- Ti3NbO8 (space group Pmm2, orthorhombic), +4.5% biaxial strain in the (100) plane, other dimensions held: DFT-r2SCAN density of states within about 0.4 eV of the Fermi level 0.565 states/eV per atom, energy relative to the unstrained cell 56.29 meV/atom, mean in-plane stress, positive in tension 10.71 GPa
- Zn4S3Se (space group P3m1, trigonal), -1% uniaxial strain along [0001]: PET-MAD-S 1.6 (machine-learned potential) volume 20.3 Å³/atom
- ZnHgS2 (space group Cm, monoclinic), +1.5% biaxial strain in the (010) plane: DFT-r2SCAN energy relative to the unstrained cell 3.240 meV/atom, mean in-plane stress, positive in tension 1.601 GPa
- Al3Ni2Co2 (space group R-3m, rhombohedral), +2.4% biaxial strain in the (0001) plane: DFT-PBE density of states within about 0.2 eV of the Fermi level 1.043 states/eV per atom, spin polarisation near the Fermi level -40.11 %, largest spin moment on one atom 0.931 μB
- WTaHfC (space group P-6m2, hexagonal): PW91 formation energy -0.20 eV/atom
- Al2InScO6 (space group R3, rhombohedral), -3% uniaxial strain along [0001]: WC electron effective mass 0.40 m_e
- Ge2SnN4 (space group Pm, monoclinic): DFT-r2SCAN electron effective mass 0.20 m_e
- behierite (BTaO4): DFT-r2SCAN density 8.003 g/cm³, mean distance to the nearest neighbour 1.564 Å, lattice constant a 6.223 Å, lattice constant c 5.482 Å, mean distance from the Ta site to its 8 nearest neighbours 2.070 Å [lab value: density = 7.86 g/cm³ (behierite), a = 6.213, c = 5.486 Å (diffraction)]
- Ge3Si3N8 (space group C2): GLLB-SC calculated smallest direct gap 4.508 eV
- Cr2SbTe (space group P-6m2, hexagonal), -1.2% biaxial strain in the (0001) plane: DFT-r2SCAN lattice constant a 4.007 Å, lattice constant c 6.341 Å, density 6.654 g/cm³, mean distance to the nearest neighbour 2.791 Å, shortest distance from Te to its first shell of neighbours 2.832 Å, longest distance from Te to its first shell of neighbours 2.832 Å
- MnAg5AsO6 (space group P-31c, trigonal): PBE+U volume 13.4 Å³/atom
- WTaSSe3 (space group P3m1, trigonal), -3% uniaxial strain along [11-20]: DFT-r2SCAN density of states within about 0.2 eV of the Fermi level 0.422 states/eV per atom